Simulation summary

formula & symmetry & system & functional & volume [Å³/atom] & lab value \\
\hline
MoWSe6 & P4mm & - & DFT (PBEsol) & 33.0 & - \\
CeOSe & F-43m & - & MACE-MPA-0 (machine-learned potential) & 21.5 & - \\
SnSi4CGe4 & R3m & at p = 9 GPa & DFT-LDA & 18.1 & - \\
β-silicon nitride & - & under biaxial strain of +0.5% in the (0001) plane & GFN1-xTB (tight binding) & 11.4 & unstrained Si3N4 (P63/m): volume 10.39 Å³/atom (150 K, diffraction) \\
Nb (niobium) & Im-3m & at p = 8 GPa & DFT (PBE) & 17.3 & Nb (Im-3m) at ambient pressure: volume 18.56 Å³/atom (diffraction) \\
NbW2 & I4/mmm & under biaxial strain of -0.8% in the (001) plane & DFT (PBE) & 16.5 & - \\
Pb3W2O9 & R-3c & - & MACE-MPA-0 (machine-learned potential) & 15.3 & - \\
HfZrTi2O8 & Pmm2 & - & DFT (PBEsol) & 10.3 & - \\